DFT results

crystal, space group, method, atomic volume [Å³ per atom], experimental value
pyrite-type NiS2, Pa-3, DFT-r2SCAN, 15, "volume 15.24 Å³/atom (135 K, diffraction)"